DFT results

Within PBEsol, orthorhombic TiYNO2 (#24) is found to have a bulk modulus B of 201 GPa.

Within PET-OMat-S (machine-learned potential), RhAs (Pnma) is found to have an atomic volume of 15.9 Å^3/atom. Experimentally, RhAs (Pnma) has a volume of 15.09 Å³/atom (diffraction).

Within r²SCAN, tetragonal Cd2NiCo (#123) is found to have an atomic volume of 14.5 Å^3/atom.

Within vdW-DF3-opt1, trigonal In2PAs (#156) is found to have an atomic volume of 27.1 Å^3/atom.

rhombohedral NbBiBa2O6 (#148) (-1% biaxial strain parallel to (0001)) was studied in HISS, where its computed electronic band gap equals 3.62 eV. Experiment gives NbBiBa2O6 (double perovskite, R-3) a band gap of 2.8 eV (film, 300 K, UV-vis-NIR absorption).

Within HSE06, hexagonal Pt6Ge2S (#189) (remark: doubtful: it includes the strain energy of another functional's geometry) is found to have a formation enthalpy of -0.26 eV per atom.

Within r²SCAN, YSc2GaN4 (Pmmm) is found to have an atomic volume of 11.8 Å^3/atom.

Within LDA, tetragonal Mn2BaP2O (#123) is found to have a net magnetization of 0.00 μB/atom.

La2In2TeSe3 (Pm) was studied in PBEsol (remark: without LO-TO splitting), where its top zone-centre optical mode equals 180 cm-1.

CuPS3 (P42/mnm) was studied in PBEsol (remark: doubtful), where its orientationally averaged electronic relative permittivity ε_r,∞ equals 7.559 and its polarization-averaged long-wavelength refractive index equals 2.749.

Within PBEsol, hexagonal ZnSrSi (#194) is found to have a ρλ along the c-axis of 116.7 10⁻¹⁶ Ω m².

Within r²SCAN, trigonal VInCaF6 (#149) (ε_[0001] = -0.75%, uniaxial) is found to have a maximum spin magnetic moment on a single atom of 1.650 μ_B.

rhombohedral CuCo3Nb2 (#166) was studied in PBEsol+DMFT, where its maximum long-time d-shell magnetic moment in the paramagnetic phase equals 0.281 μ_B, its maximum equal-time d-shell moment equals 1.763 μ_B and its mass enhancement factor equals 1.406.

orthorhombic Sc2S2Se (#71) (uniaxial strain ∥ [001]: +2%, transverse dimensions constant) was studied in HSE06, where its computed electronic band gap equals 2.18 eV.

Within PET-MAD-S 1.6 (machine-learned potential), trigonal In3PAsSb (#156) (remark: without LO-TO splitting) is found to have a top zone-centre optical mode of 301 cm-1.

Within HISS, trigonal Zr2Hf2CN3 (#156) is found to have a mean density of states in a window of roughly ±0.2 eV centred on E_F of 0.191 states/eV per atom.